{"compound": "trigonal Zn5MgO6", "space_group": "P3m1, no. 156", "system": "Mg_i⁰, supercell size: 36 atoms", "method": "DFT-PBEsol", "calculated maximum bandgap in the neighbourhood of the Fermi energy [eV]": 0.507, "calculated occupied-unoccupied gap [eV]": 0.507}
{"compound": "Al2TeSe", "system": "As substituting for Te (site 3 of 3) in a sheet, 11.1% As", "method": "DFT-PBEsol", "calculated maximum bandgap in the neighbourhood of the Fermi energy [eV]": 1.176, "calculated occupied-unoccupied gap [eV]": 0.171}
{"compound": "trigonal InSc2N3", "space_group": "P-3m1, no. 164", "method": "DFT-PBEsol", "calculated maximum bandgap in the neighbourhood of the Fermi energy [eV]": 0.406, "calculated occupied-unoccupied gap [eV]": 0.406}
{"compound": "In2Ga3Al2As7", "space_group": "P1", "system": "neutral As vacancy (next to 3 Al and 1 In), 28-atom cell", "method": "DFT-HSE06", "calculated maximum bandgap in the neighbourhood of the Fermi energy [eV]": 0.424, "calculated occupied-unoccupied gap [eV]": 0.000}
{"compound": "tetragonal SnS2", "space_group": "I41/amd, no. 141", "measured": "SnS2 (2H): band gap = 2.18 eV", "method": "DFT-HSE06", "calculated maximum bandgap in the neighbourhood of the Fermi energy [eV]": 2.014, "calculated occupied-unoccupied gap [eV]": 2.014}
{"compound": "monoclinic Al3PAsSb", "space_group": "Cm, no. 8", "system": "O_i⁰, supercell size: 36 atoms", "method": "DFT-HSE06", "calculated maximum bandgap in the neighbourhood of the Fermi energy [eV]": 1.659, "calculated occupied-unoccupied gap [eV]": 1.659}
{"compound": "triclinic Ga6AlScO12", "space_group": "P1, no. 1", "method": "DFT-HSE06", "calculated maximum bandgap in the neighbourhood of the Fermi energy [eV]": 4.256, "calculated occupied-unoccupied gap [eV]": 4.256}
{"compound": "monoclinic Pb3Se2Te", "space_group": "C2/m, no. 12", "system": "Ga_Pb (site 2 of 2), 1-in-15 replacement", "method": "AM05", "calculated maximum bandgap in the neighbourhood of the Fermi energy [eV]": 0.421, "calculated occupied-unoccupied gap [eV]": 0.000}
{"compound": "tetragonal Zn2MgO3", "space_group": "I-4m2, no. 119", "system": "v_O⁰ (next to 2 Mg and 2 Zn), supercell size: 30 atoms", "measured": "Zn2MgO3 (alloy, P63mc): band gap = 3.99 eV (film, optical transmission)", "method": "HSE06@PBE", "calculated maximum bandgap in the neighbourhood of the Fermi energy [eV]": 2.919, "calculated occupied-unoccupied gap [eV]": 2.919}
{"compound": "monoclinic PtSnS4", "space_group": "C2/m, no. 12", "method": "PBE0", "calculated maximum bandgap in the neighbourhood of the Fermi energy [eV]": 2.379, "calculated occupied-unoccupied gap [eV]": 2.379}
{"compound": "zinc-blende BP", "space_group": "F-43m, no. 216", "system": "As_P, 1-in-16 replacement", "measured": "undoped BP (F-43m): band gap = 2.0 eV (298 K)", "method": "HSE06@PBE", "calculated maximum bandgap in the neighbourhood of the Fermi energy [eV]": 2.075, "calculated occupied-unoccupied gap [eV]": 2.075}
{"compound": "zinc-blende InP", "measured": "band gap = 1.35 eV (cubic (-43m))", "method": "DFT-PBE", "calculated maximum bandgap in the neighbourhood of the Fermi energy [eV]": 0.662, "calculated occupied-unoccupied gap [eV]": 0.662}